Fe(TeO3)F (P21/c): calculated and measured properties

### Volume
| source | value | notes |
|---|---|---|
| r2SCAN+rVV10 | 13.1 Å³/atom | calculated |
| PBE+U | 13.87 Å³/atom | calculated |
| r2SCAN+U | 13.46 Å³/atom | calculated |
| lab | 13.11 Å³/atom | 293 K, diffraction |